DFT results

| Crystal | Space group | System | observed | Method | Remark | Result |
|---|---|---|---|---|---|---|
| LiYTi2O6 | R3 | - | - | HSE | doubtful | direction-averaged hole mass mh (harmonic mean) 6.133 m_0 |
| Sr2YFeO6 | Fm-3m | - | - | MACE-MPA-0+D3(BJ) (machine-learned potential) | - | lowest ω_opt(Γ) (< 0 if imaginary) -141.7 cm⁻¹ |
| Nb3B2 | P4/mbm | +1.2% biaxial strain in the (001) plane | - | MACE-MPA-0 (machine-learned potential) | - | strain energy per atom 6.029 meV per atom; mean biaxial stress (tension positive) 6.167 GPa |
| Y4CoCuPd | P2/m | - | - | SevenNet-l3i5 (machine-learned potential) | - | bulk modulus 58 GPa |
| ordered In0.5Ga0.5P0.25Sb0.75 | P4mm, no. 99 | - | - | PET-OMAD-S (machine-learned potential) | - | ΔHf 0.1 eV/atom |
| PbPtN | P42/mmc | - | - | DFT-LDA | - | elastic stiffness c33 85.91 GPa; elastic stiffness c44 7.86 GPa; Poisson's ratio (Voigt–Reuss–Hill average) 0.412 |
| F6Na3Sc | Fm-3m, no. 225 | - | F6Na3Sc (P21/c): volume 13.20 Å³/atom (diffraction) | PET-MAD-S 1.6 (machine-learned potential) | - | mean atomic volume 14 Å³ per atom |
| Pb2SnTe4Zn | P4/mmm, no. 123 | at 1.5 gigapascals | - | SOGGA | - | mean atomic volume 29 Å³ per atom |
| AlSn4Tl3 | Cmmm, no. 65 | - | - | MS-PBEl | doubtful: it includes the strain energy of another functional's geometry | ΔHf 0.0 eV/atom |
| Hf4Mn | Ibam, no. 72 | - | - | DFT-LDA | doubtful: the smearing may have much effect on the result | average DOS within approximately ±0.2 eV of the Fermi level 1.281 states/eV per atom; maximum spin magnetic moment on a single atom 0.001 μ_B |
| GeMgN4Sc2 | I-42m, no. 121 | -1.5% [100] uniaxial strain, lateral dimensions fixed | - | DFT-LDA | - | theoretical minimum vertical band gap 2.982 eV |
| Ba2Fe2O5 | P4/mmm, no. 123 | magnetic ordering: 90° spiral | - | HSE | doubtful | theoretical energy gap 0.4 eV |
| cubic BaFeO3 | Pm-3m | +2.4% uniaxial strain along [001], other dimensions held | - | r²SCAN | - | average DOS within approximately ±0.2 eV of the Fermi level 0.137 states/eV per atom; spin polarization around the Fermi energy 70.46 %; maximum spin magnetic moment on a single atom 3.479 μ_B; strain energy per atom 4.431 meV per atom; uniaxial stress σ (positive in tension) 5.233 GPa |
| Al3In2N2Sb3 | Cm, no. 8 | - | - | GGA-PBEsol | - | average DOS within approximately ±0.2 eV of the Fermi level 0.116 states/eV per atom |
| Se6Sn2Ti | - | 2D sheet, biaxial strain ε∥ = +4% | - | PET-OMat-S (machine-learned potential) | - | strain energy per atom 25.26 meV per atom; avg. in-plane σ2D (tension > 0) 2.212 N/m |
| Mg2Fe3Ge | R-3m | - | - | PET-OMat-S (machine-learned potential) | without LO-TO splitting | top zone-centre optical mode 315 cm⁻¹ |